Simulation summary

HSE06 predicts that SnHgAg₂TeS₃ [#8] has a theoretical Eg of 0.66 eV.
DD-RSH-CAM with spin-orbit coupling predicts that zinc-blende BeSe [F-43m] has a theoretical Eg of 3.83 eV. Experiment gives it a band gap of 4.3 eV (adamantine, 300 K).
HSE06 gives DySb₃S₆ [#11] (remark: 4f levels left out) a theoretical Eg of 1.52 eV.
HSE06 gives NbOF₃ [#19] a theoretical Eg of 5.40 eV.
HSEsol gives Rb₂Te₃ [#62] a theoretical Eg of 1.33 eV.
an optimally tuned hybrid with spin-orbit coupling gives ordered Mg₀.₅Hg₀.₅SiP₂ [#82] a theoretical Eg of 2.27 eV.
HSE06 predicts that Ce₃Rb₂O₆ [#12] has a theoretical Eg of 0.00 eV.
HSE06 gives PbFCl-type LaSeF [P4/nmm] a theoretical Eg of 1.99 eV. In the lab, it shows a band gap of 2.2 eV.
r²SCANh gives NbNaO₂ [#194] a theoretical Eg of 2.29 eV.
r2SCAN gives Zn₂Pd₆Y₃ [#229] a theoretical Eg of 0.00 eV.
r²SCAN+U predicts that Magnéli phase V5O9 [P-1] has a theoretical Eg of 0.00 eV. When it is measured, the band gap is 0.2 eV.
HSE06 predicts that Ga₂CS [#122] has a theoretical Eg of 2.53 eV.
HSE06 predicts that Fe₂La₂Se₅ [#36] has a theoretical Eg of 1.30 eV.
an optimally tuned hybrid with spin-orbit coupling predicts that rhombohedral BiAlO3 [R3c] has a theoretical Eg of 4.05 eV.
HSE06 gives langasite-type Zn₃La₃Ge₂SbO₁₄ a theoretical Eg of 4.84 eV.
r2SCAN gives Sc3MgRu4 [Im-3m] a theoretical Eg of 0.00 eV.